First-principles data

With GGA-PBEsol, we obtain for the lead zirconium titanium oxide Pb2ZrTiO6 [Amm2] (+3% biaxial strain in the (001) plane) a lattice constant a of 8.172 Å, a lattice constant b of 5.944 Å, a lattice constant c of 5.791 Å, a density of 7.668 g/cm³, a mean distance to the nearest neighbour of 2.024 Å and a shortest distance from Pb to its first shell of neighbours of 2.353 Å.
With PBE+D3(BJ), we obtain for WMoS2Se2 [P3m1] a lattice constant a of 3.212 Å, a lattice constant c of 12.39 Å, a density of 7.529 g/cm³ and a mean distance to the nearest neighbour of 2.447 Å.
With GGA-PBE, we obtain for CaYAl8 intermetallic [Cmmm] (-1.2% uniaxial strain along [010]) a lattice constant a of 6.032 Å, a lattice constant b of 11.30 Å, a lattice constant c of 6.007 Å, a density of 2.796 g/cm³, a mean distance to the nearest neighbour of 2.712 Å and a shortest distance from Y to its first shell of neighbours of 3.254 Å.
Calculations on the tantalum cobalt phosphide TaCo2P [I41/amd] with GGA-PBE yield a lattice constant a of 3.533 Å and a lattice constant c of 31.45 Å.
Calculations on ordered Cd0.75Zn0.25S [Pm] (-1% biaxial strain in the (001) plane) with GGA-PBEsol yield a lattice constant a of 6.940 Å, a lattice constant b of 3.982 Å, a lattice constant c of 13.52 Å, a density of 4.784 g/cm³, a mean distance to the nearest neighbour of 2.426 Å and a shortest distance from Cd to its first shell of neighbours of 2.484 Å.
Calculations on Se [C2/m] (at 4.5 GPa) with GGA-PBE yield a lattice constant a of 6.649 Å, a lattice constant b of 3.760 Å, a lattice constant c of 5.162 Å, a density of 6.098 g/cm³, a mean distance to the nearest neighbour of 2.658 Å and a shortest distance from Se to another atom of 2.645 Å. As measured, Se (gray (metallic), hexagonal, P3121) at ambient pressure has a density of 4.81 g/cm³ (293 K).
Calculations on the scandium manganese aluminum carbide Sc2Mn4Al3C3 [Cmcm] with GGA-PBE yield a lattice constant a of 9.005 Å, a lattice constant b of 5.148 Å and a lattice constant c of 12.52 Å.
Calculations on the europium neodymium copper sulfide EuNdCuS3 [Pnma] with PBE+U yield a lattice constant a of 11.12 Å, a lattice constant b of 4.087 Å and a lattice constant c of 11.51 Å. When EuNdCuS3 (Pnma) is measured, a = 11.044, b = 4.066, c = 11.415 Å (X-ray powder diffraction, on the paper's own axes).